First-principles data

orthorhombic ZnSb(010) surface, 11.5 Å thick layer / PBEsol / average nearest-neighbour interatomic distance 2.599 Å / height difference between the highest and lowest nuclei in the film 9.652 Å / minimum interatomic distance 2.545 Å
ZnSiPAs, (112̄0)-oriented slab, around 8 Å in thickness, indices relative to the ordered structure's axes, outermost As exchanged for Sb / PBE / average nearest-neighbour interatomic distance 2.344 Å / z_max − z_min of the atomic positions 7.231 Å / nearest-neighbor distance between a substituted site and the rest of the film 2.534 Å
Ag3Sn (space group Pmmn) / PBEsol / a 4.785 Å / b-axis length 5.925 Å / c-axis lattice parameter 5.119 Å / volumetric mass density 10.12 g/cm^3 / average nearest-neighbour interatomic distance 2.919 Å / minimum interatomic distance 2.912 Å [measured: a = 4.78, b = 5.968, c = 5.184 Å (diffraction, on the paper's own axes), density 9.93 g/cm³ (Cu3Ti type (oP8))]
orthorhombic NiGe (space group Pnma), (001) surface, 11.5 Å film / PBEsol / surface energy 1.68 J m-2
monoclinic ZrHf₃Se₈ (space group No. 12), neutral V(Hf) (site 2 of 2), 24-atom supercell / PBE+D3(BJ) (remark: doubtful) / total magnetic moment per cell 2.065 μ_B / highest spin magnetic moment among all atomic sites 0.211 μ_B
hexagonal RuMo(112̄0) surface (space group No. 187), 9.7 Å thick layer / PBE / surface energy 2.60 J m-2
modified-fluorite RuO₂, neutral V(O), 24-atom supercell / PBEsol / mean radial shift ⟨Δr⟩ of the defect's first neighbours (negative if inward) 0.038 Å / displacement d_max of the most displaced host atom 0.066 Å
trigonal Ga₄Se₃S (space group No. 156), P(Se) (site 2 of 3), 1 out of 12 / PBE+D3(BJ) / substitution energy 1.51 eV
PtNiGe2 (space group Pmc21), (010) surface, 17.9 Å film / PBEsol / average DOS within approximately ±0.2 eV of the Fermi level 0.435 states/eV per atom
CoNi2B3 (space group C2/m) / PBEsol (remark: doubtful: it includes the strain energy of another functional's geometry) / formation energy from the elements -0.35 eV atom⁻¹
trigonal NiCoTiSi₆ (space group No. 156), Ru(Co), 1 out of 4 / PBE / average DOS within approximately ±0.4 eV of the Fermi level 0.330 states/eV per atom
monoclinic SnZrHf₂O₈ (space group No. 8) / SevenNet-l3i5 (machine-learned potential) / shear modulus (VRH average) 42.62 GPa / Hill-averaged Young's modulus 118.1 GPa / largest normal-mode wavenumber at the simulation cell's Brillouin-zone center 747.1 cm⁻¹ / excess enthalpy over a mechanical mixture of C2/m HfZrO₄ and C2/m HfSnO₄ 4.814 meV/atom / ν (Hill average) 0.386 / polycrystalline longitudinal sound velocity 5.846 km/s
monoclinic Cu₂GeS₃(010) surface, 17.0 Å thick layer / B3LYP / ionisation energy 5.89 eV
ZrHfO₄, (010)-oriented slab, around 10 Å in thickness, indices relative to the ordered structure's axes, outermost O exchanged for Se / HSE06@PBE / electron affinity 3.88 eV
monoclinic Hg₃O₂Cl₂(010) surface (space group No. 14), 10.6 Å thick layer / r2SCAN (remark: doubtful: it includes the strain energy of another functional's geometry) / surface energy 0.35 J m-2
anti-CdI2-type Ti2O (space group P-3m1), (10-10) surface, 10.3 Å film / PBE / average DOS within approximately ±0.2 eV of the Fermi level 1.244 states/eV per atom